DFT results

At the DFT-HSE06 level, Cd$_3$F$_8$Na$_2$ (R$\bar{3}$m) shows a calculated least direct gap of 5.71 eV. At the DFT-r2SCAN level, Ca$_4$OSe$_3$ (P2$_1$) (spin-restricted) shows a calculated least direct gap of 2.89 eV. According to DFT-HSE06, Mg2TaN3 (Cmc21) has a calculated least direct gap of 4.33 eV and a calculated band gap with spin-orbit coupling of 4.14 eV. According to DFT-HSE06, Sr3Ga2O6 (R3) has a calculated least direct gap of 4.55 eV and a calculated band gap with spin-orbit coupling of 4.54 eV. At the DFT-HSE06 level, AlInTe$_3$ (Cc) shows a calculated least direct gap of 1.86 eV and a calculated band gap with spin-orbit coupling of 1.43 eV. At the DFT-HSE06 level, BaO$_6$Sb$_2$ (P$\bar{3}$1m) shows a calculated least direct gap of 4.94 eV and a calculated band gap with spin-orbit coupling of 4.83 eV. According to DFT-HSE06, O$_6$Sc$_2$Te (P321) has a calculated least direct gap of 5.07 eV and a calculated band gap with spin-orbit coupling of 4.97 eV. According to DFT-HSE06, wurtzite-derived CdGeN$_2$ has a calculated least direct gap of 2.27 eV and a calculated band gap with spin-orbit coupling of 2.26 eV. According to DFT-HSE06, GaIn$_2$Te$_4$Tl (I222) has a calculated least direct gap of 0.71 eV and a calculated band gap with spin-orbit coupling of 0.58 eV. According to DFT-r2SCAN, As$_4$BeGe$_2$Zn (I$\bar{4}$2m) has a calculated least direct gap of 0.34 eV and a calculated band gap with spin-orbit coupling of 0.00 eV. At the DFT-r2SCAN level, Ba$_2$CuO$_4$Sc (P4/mmm) shows a calculated least direct gap of 2.44 eV. According to PBE0, ClLaNb$_2$O$_7$Rb$_2$ (P4/mmm) has a calculated least direct gap of 3.87 eV, a density of 4.68 g/cm³ and an energy above competing phases of 24 meV/atom. According to DFT-HSE06, rosiaite-type O$_6$PbSb$_2$ has a calculated least direct gap of 3.75 eV and a calculated band gap with spin-orbit coupling of 3.21 eV. Experimentally, it has an optical gap of 3.54 eV (taking the edge as indirect, at an unstated temperature, by diffuse reflectance, on a powder).